Computed values

CsAgS₃ (C2/c) | DFT-r2SCAN | a-axis lattice constant 6.143 Å | cell parameter along the b axis 13.37 Å | unit-cell parameter c 7.599 Å
Au₂Zn₂In (P4/mbm) | DFT-r2SCAN | a-axis lattice constant 7.889 Å | unit-cell parameter c 2.883 Å | D_calc 11.84 g/cm³ | average nearest-neighbor distance 2.733 Å | minimum interatomic distance 2.696 Å
Co₁₁Cu₃ (P6̄m2), cobalt-site gold (Au_{Co}) (site 1 of 6), x_Au = 9.09% | DFT-PBEsol | a-axis lattice constant 2.521 Å | unit-cell parameter c 28.62 Å | average distance from the dopant site to its 12 nearest neighbors 2.652 Å | relative change in volume per atom 6.396 %
Ti₂V₂GaS₈ (Imm2), titanium-site tin (Sn_{Ti}), site fraction 1/4 | DFT-PBEsol | a-axis lattice constant 6.786 Å | cell parameter along the b axis 7.047 Å | unit-cell parameter c 9.835 Å | average distance from the dopant site to its 6 nearest neighbors 2.565 Å | relative change in volume per atom 3.832 %
ScMn₆Sn₆ (P6/mmm) | DFT-PBEsol | a-axis lattice constant 5.327 Å | unit-cell parameter c 8.795 Å; vs measured: a = 5.489, c = 8.989 Å
chalcopyrite copper gallium disulfide (I4̄2d), gallium-site indium (In_{Ga}), site fraction 1/8 | DFT-r2SCAN | a-axis lattice constant 5.343 Å | unit-cell parameter c 10.60 Å | average distance from the dopant site to its 4 nearest neighbors 2.458 Å | relative change in volume per atom 1.728 %
Sn₂Ge₄SeTe₅ (P3m1), tin-site antimony (Sb_{Sn}) (3-fold site), site fraction 1/6 | DFT-PBEsol | a-axis lattice constant 4.168 Å | unit-cell parameter c 21.31 Å | average distance from the dopant site to its 3 nearest neighbors 2.841 Å | relative change in volume per atom -0.737 %
HfTi₄MoN₆ (C2/m) | DFT-r2SCAN | a-axis lattice constant 10.09 Å | cell parameter along the b axis 3.031 Å | unit-cell parameter c 8.650 Å | D_calc 7.621 g/cm³ | average nearest-neighbor distance 2.096 Å | β angle of the conventional unit cell 115.0 deg